According to DFT (PBE), fluorite-type NiSi2 (at 8 GPa) has a V/N of 13 Å3/atom. Measurements on NiSi2 (Fm-3m) at ambient pressure find a volume of 13.17 Å³/atom (diffraction).

At the r2SCAN meta-GGA level, WC-type MoP (at 4 GPa) shows a V/N of 14 Å3/atom. When MoP (P-6m2) at ambient pressure is measured, the volume is 14.35 Å³/atom (diffraction).

According to DFT (PBE), rock-salt CaSe (Fm-3m) (at 2 GPa) has a V/N of 25 Å3/atom.

According to DFT (PBE), pyrite-type OsSe2 has a V/N of 18 Å3/atom. In the lab, OsSe2 (Pa-3) shows a volume of 17.52 Å³/atom (diffraction).

According to DFT (PBEsol), rhombohedral GeTe has a V/N of 26 Å3/atom. Measurements on GeTe (Fm-3m) find a volume of 27.27 Å³/atom (diffraction).

At the PET-MAD-S 1.6+D3(BJ) (machine-learned potential) level, antifluorite Mg2Si (-0.8% biaxial strain in the (001) plane) shows a V/N of 20 Å3/atom. Experiment gives unstrained Mg2Si (Fm-3m) a volume of 21.34 Å³/atom (diffraction).

According to DFT (PBEsol), Mg3Al5 (Amm2) has a V/N of 18 Å3/atom.

According to PET-OMat-S (machine-learned potential), cristobalite-type BPO4 (I-4) (+0.5% biaxial strain in the (001) plane) has a V/N of 11 Å3/atom. When unstrained BPO4 (I-4) is measured, the volume is 10.38 Å³/atom (diffraction).

At the r2SCAN meta-GGA level, CaC2 (I4/mmm) shows a V/N of 16 Å3/atom. Measurements on CaC2 (P-1) find a volume of 16.32 Å³/atom (diffraction).

According to r2SCAN+D4, CaZn2Sb2 (P-3m1) (-0.5% biaxial strain in the (0001) plane) has a V/N of 25 Å3/atom. Experiment gives unstrained CaZn2Sb2 (P-3m1) a volume of 25.50 Å³/atom (diffraction).

At the r2SCAN meta-GGA level, Al3BN2P2 (P-4m2) (+2.4% uniaxial strain along [001]) shows a V/N of 13 Å3/atom.

At the PET-OMat-S (machine-learned potential) level, T2-MgAl2C2 (at 8 GPa) shows a V/N of 11 Å3/atom. Measurements on MgAl2C2 (P-3m1) at ambient pressure find a volume of 11.49 Å³/atom (298 K, diffraction).